Computed values

Calculations on In3AlN3Sb (space group Cm, no. 8) with DFT-r2SCAN yield an atomic volume of 18 A^3/atom.
With DFT-HSE06, we obtain for SbAsN2O2 (space group P1, no. 1) an atomic volume of 18 A^3/atom.
Calculations on dicobalt carbide (Co2C) (space group Pnnm, no. 58) with MS-B86bl yield an atomic volume of 9 A^3/atom. In the lab, Co2C (Pnnm) shows a volume of 9.38 Å³/atom (diffraction).
Calculations on TiIrRhGa (space group I-4m2, no. 119) with SOGGA yield an atomic volume of 14 A^3/atom.
With PET-OMat-S (machine-learned potential), we obtain for Fe3NiCo2 (space group Cmmm, no. 65) an atomic volume of 11 A^3/atom.
Calculations on Nb2RuCo (space group P4/mmm) with HISS yield an atomic volume of 15 A^3/atom.
Calculations on A15 Ta3Sn (under biaxial strain of -1.2% in the (001) plane) with DFT-PBEsol yield an atomic volume of 18 A^3/atom. Experimentally, unstrained Ta3Sn (Pm-3n) has a volume of 18.36 Å³/atom (diffraction).
Calculations on Ag3NbS2Se2 (space group Cmm2, no. 35) with vdW-DF3-opt1 yield an atomic volume of 27 A^3/atom.
Calculations on Sr2CdO3 (space group P-3m1, no. 164) with PET-MAD-S 1.6 (machine-learned potential) yield an atomic volume of 16 A^3/atom.
Calculations on LiCa4B3N6 (space group Im-3m, no. 229) with r²SCAN0 yield an atomic volume of 13 A^3/atom. Experimentally, it has a volume of 12.86 Å³/atom (diffraction).
Calculations on Au3SF2 (space group Immm, no. 71) (+2.4% uniaxial deformation along [100]) with r²SCAN+D3(BJ)-ATM yield an atomic volume of 17 A^3/atom.
Calculations on YVO4 (space group P4/nbm) with DFT-PBEsol yield an atomic volume of 11 A^3/atom. When YVO4 (I41/amd) is measured, the volume is 13.28 Å³/atom (diffraction).
With DFT-r2SCAN, we obtain for Sc6TeO12 (space group R-3, no. 148) an atomic volume of 11 A^3/atom.
With DFT (LDA), we obtain for SrPd2Al3 (space group P6/mmm) an atomic volume of 18 A^3/atom.
With mBEEF, we obtain for AgNiIn2Bi2 (space group F222) an atomic volume of 22 A^3/atom.
Calculations on hexagonal-diamond germanium (space group P6_3/mmc, no. 194) with DFT (LDA) yield an atomic volume of 23 A^3/atom. When Ge (Fd-3m) is measured, the volume is 22.63 Å³/atom (diffraction).